According to DFT-PBEsol, 2H-Si$_{0.5}$Ge$_{0.5}$ (-2.4% isotropic strain within the (0001) plane) has an atomic volume of 20.3 Å3/atom.
At the DFT-PBEsol level, Cu$_{2}$LiSi [No. 225] (remark: without LO-TO splitting) shows a top zone-centre optical mode of 447 cm⁻¹.
At the DFT (r2SCAN) level, CdCu2S2 [I4/mmm] shows a mean density of states in a window of roughly ±0.2 eV centred on E$_{F}$ of 0.273 states/eV per atom.
At the PET-OMAD-S (machine-learned potential) level, Hf4Ni4Sn3Ge [P-43m] shows a Voigt–Reuss–Hill shear modulus of 71.51 GPa, an E$_{VRH}$ of 181.6 GPa, an ω$_{max}$(Γ) of the simulation cell of 240.5 cm⁻¹, a HfNiSn–HfNiGe mixing energy (F$\bar{4}$3m endmembers as reference) of 16.55 meV atom⁻¹, a ν (Hill average) of 0.270 and a polycrystalline longitudinal sound velocity of 4.609 km s⁻¹.
At the PET-OMAD-S (machine-learned potential) level, ordered Rb$_{0.5}$K$_{0.5}$H [No. 123] shows an atomic volume of 24.2 Å3/atom.
At the GFN1-xTB (tight binding) level, Al2PAs [P-4m2] (+1.5% biaxial strain in the (001) plane) shows an atomic volume of 21.7 Å3/atom.
Experimentally, Sr3NBi (Pm-3m) has a band gap of 0.89 eV (powder, diffuse reflectance). At the DFT-PBEsol level, Sr3NBi [Pm-3m] shows a computed smallest direct gap of 0.173 eV.
At the DFT (LDA) level, NiPd$_{3}$Sb$_{4}$Sc$_{4}$ [No. 215] shows an atomic volume of 19.5 Å3/atom.
According to PBE+D3, rock-salt LiBr [Fm-3m] has a harmonic mean of the directional hole effective masses of 1.039 mₑ.
In the lab, Mo (Im-3m) at ambient pressure shows a density of 10.28 g/cm³. In the lab, Mo (bcc, Im-3m) at ambient pressure shows a = 3.147 Å (powder, 298 K, filings annealed 1000 C for 3 h). According to DFT-PBEsol, Mo (under 5 GPa) has an a of 3.109 Å, a calculated density of 10.60 g/cm^3, a nearest-neighbor distance averaged over all atoms of 2.693 Å, a distance from molybdenum to the closest atom in its first coordination shell of 2.693 Å, a largest Mo–ligand distance in the first coordination shell of 2.693 Å and a ΔV/V of -1.692 %.
At the DFT-PBEsol level, GaN$_{3}$ScY [No. 156] (at the lattice parameters of YScInN$_{3}$) shows a harmonic mean of the directional hole effective masses of 0.594 mₑ.
At the DFT-PBEsol level, CsZnCl₃ [Pm-3m, no. 221] shows a computed smallest direct gap of 1.641 eV.